DFT results

formula & space group & case & method & calculated band gap [eV] & experiment \\
\hline
cubic calcium titanium oxide & #221 & - & HSE06 & 3.32 & CaTiO3 (perovskite, Pnma): band gap = 3.5 eV (approximate) \\
LaAgOSe & #156 & lattice fixed to that of LaAgOTe & LDA & 0.00 & - \\
Ag2AlGaS4 & #82 & - & MS2 & 1.80 & - \\
cesium fluorosilicate & #225 & - & GW (G0W0 from PBEsol) & 11.07 & - \\
Sb2SSeTe & R3m & - & HSE06 & 0.81 & - \\
InPS4 & I-4 & +3% uniaxial strain along [001], other dimensions held & PBE0@PBE & 4.12 & unstrained InPS4 (I-4): band gap = 3.44 eV \\
lutetium tantalate & #65 & - & WC & 2.60 & - \\
Hf3TiO8 & P-4m2 & on the lattice of Hf3ZrO8 & PBEsol & 2.15 & - \\